GGA-PBE run on CaPbSn2O6 in P4/mmm finished: volume per atom = 13.7 Å3/atom
SevenNet-l3i5 (machine-learned potential) run on MgTc4O8 in R-3m finished: volume per atom = 11.7 Å3/atom
PET-OMat-S (machine-learned potential) run on MnNiTe2 in R-3m finished: volume per atom = 20.8 Å3/atom
PET-MAD-S 1.6 (machine-learned potential) run on LiZnC12 in P6/mmm finished: volume per atom = 12.4 Å3/atom
PET-OMat-S (machine-learned potential) run on ordered In0.5Ga0.5AlO3 in Cm, under biaxial strain of +3% in the (010) plane finished: volume per atom = 11.7 Å3/atom
r²SCAN run on ZrSiO4 in F-43m, under biaxial strain of -1% in the (110) plane finished: volume per atom = 23.2 Å3/atom; vs experiment: unstrained ZrSiO4 (I41/amd): volume 10.99 Å³/atom (diffraction)
PET-OMat-S (machine-learned potential) run on CoNiGe2 in Pmc21 finished: volume per atom = 13.4 Å3/atom
LDA run on Rb2AgSbCl6 in Fm-3m, +2.4% biaxial strain in the (111) plane finished: volume per atom = 28.0 Å3/atom
GGA-PBE run on TaTiGeSi3 in C2 finished: volume per atom = 14.9 Å3/atom
non-SCC DFTB (tight binding) run on SiO2 in P6322, 2 GPa finished: volume per atom = 13.9 Å3/atom; vs experiment: SiO2 (P3221) at ambient pressure: volume 13.03 Å³/atom (diffraction)
GGA-PBE run on LiCNS in P63mc finished: volume per atom = 21.4 Å3/atom
GGA-PBE run on Ga3As2Sb in I-4m2 finished: volume per atom = 25.9 Å3/atom
GGA-PBE run on BaCaTiNbO6 in P4mm finished: volume per atom = 13.0 Å3/atom
PET-OMat-S (machine-learned potential) run on Pt5Al3 in Pbam, under biaxial strain of +2.4% in the (001) plane finished: volume per atom = 15.1 Å3/atom
PET-OMAD-S (machine-learned potential) run on Ni3Al4 in C2/m finished: volume per atom = 14.1 Å3/atom
GFN1-xTB (tight binding) run on ordered Ge0.2Si0.8C in R3m finished: volume per atom = 11.5 Å3/atom